tetragonal Ru1 Ta4 W1 (space group P4/mmm, No. 123)
functional: PBEsol
resistivity ρ at 300 K: 9 μΩ-cm

rhombohedral Ga1 In1 Mg1 O4 (space group R3m, No. 160), -1% biaxial strain in the (0001) plane
functional: PBEsol
volume: 12 Å3/atom

orthorhombic Ga1 La1 Se2 (space group Pmc2₁, No. 26)
functional: PBEsol
m_e*: 0.49 m₀

monoclinic As3 Mg2 P1 Si2 (space group C2, No. 5)
functional: HSE06
calculated bandgap energy: 1.9 eV

cubic Au1 Ba2 Sb1 (space group Fm-3m, No. 225), +1.5% biaxial strain in the (001) plane
functional: rSCAN
strain energy: 3.702 meV atom⁻¹
average of the two in-plane principal stresses (tension taken as positive): 1.116 GPa

Ra3SrO4 (space group Cmmm)
functional: mBJ
m_e*: 0.59 m₀

B2 ZrRu (space group Pm-3m, No. 221)
functional: PBEsol
maximum phonon frequency at Γ (simulation cell): 217.0 1/cm
ν (Hill average): 0.312
isotropic aggregate V_P: 5.758 km/s
S-wave velocity of the polycrystalline material: 3.011 km/s
θ_D from elastic constants: 390.9 K

Nb3W2Al (space group P4/mmm)
functional: WC
average DOS within approximately ±0.2 eV of the Fermi level: 0.595 states/eV per atom

monoclinic H1 Na2 P1 S4 (space group Cm, No. 8)
functional: DD-r2SCANH
calculated bandgap energy: 4.9 eV

zinc-blende InN, -2.4% biaxial strain in the (001) plane
functional: HSE06
calculated direct band gap: 0.471 eV
measured: unstrained InN (zincblende, F-43m): band gap 0.61 eV (direct)

trigonal C5 Cr1 Si3 Ti1 (space group P3m1, No. 156)
functional: optB88-vdW
calculated bandgap energy: 0.0 eV

SrCaC2O6 (space group R-3)
functional: PBEsol
bulk modulus: 74 GPa

monoclinic Ag2 Al1 (space group C2/m, No. 12)
functional: HSE06
average DOS within approximately ±0.2 eV of the Fermi level: 0.226 states/eV per atom

trigonal Mo1 V5 (space group P-3m1, No. 164)
functional: OFR2
average DOS within approximately ±0.2 eV of the Fermi level: 1.449 states/eV per atom

HfTiCN (space group R3m), at 7.5 GPa
functional: PBEsol
volume: 10 Å3/atom

tetragonal B1 Cu2 Ga1 Te4 (space group I-4, No. 82), -1% uniaxial strain along [100]
functional: r2SCAN
strain energy: 0.478 meV atom⁻¹
uniaxial tensile stress (negative in compression): -0.627 GPa

Fr2AuCl5 (space group P4/mmm)
functional: HSE06
remark: doubtful: it relaxed to a cell whose proportions differ from the given one's by over 8%
C33: 21.79 GPa
C44: 0.94 GPa
ν (Hill average): 0.347
isotropic aggregate V_P: 1.726 km/s
S-wave velocity of the polycrystalline material: 0.835 km/s
θ_D from elastic constants: 82.92 K

tetragonal Hg1 Sc8 Zn1 Zr2 (space group I4/mmm, No. 139), -1% uniaxial strain along [110]
functional: PBEsol
volume: 22 Å3/atom

monoclinic Ag1 H2 K1 (space group C2/m, No. 12)
functional: AM05
volume: 20 Å3/atom

monoclinic Cs1 Li1 Mg1 S2 (space group C2/m, No. 12)
functional: HSE06
volume: 25 Å3/atom

orthorhombic Ag1 C2 N3 (space group Pnma, No. 62)
functional: PET-MAD-S 1.6 (machine-learned potential)
volume: 15 Å3/atom
measured: volume 14.53 Å³/atom (diffraction)

orthorhombic N4 Nb2 Ta1 Zr1 (space group Pmm2, No. 25)
functional: PBEsol
wavenumber of the lowest-lying optical phonon at the Brillouin zone centre (negative if imaginary): 143.5 1/cm
electron-phonon coupling strength λ: 0.402
electron MFP at room temperature: 6.461 nm

orthorhombic Fe2 In1 Pb1 (space group Imm2, No. 44)
functional: HISS
net spin moment: 1.4 μB per atom

rhombohedral ordered Ca₀.₅Ba₀.₅Se (space group R-3m, No. 166)
functional: PBEsol
wavenumber of the lowest-lying optical phonon at the Brillouin zone centre (negative if imaginary): 95.62 1/cm
average lattice thermal conductivity at room temperature: 4.403 W m-1 K-1
lattice thermal conductivity perpendicular to the c axis at room temperature: 4.403 W m-1 K-1
lattice thermal conductivity κ_L along c at room temperature: 4.405 W m-1 K-1
mean κ_lat of the monoisotopic crystal at room temperature: 4.535 W m-1 K-1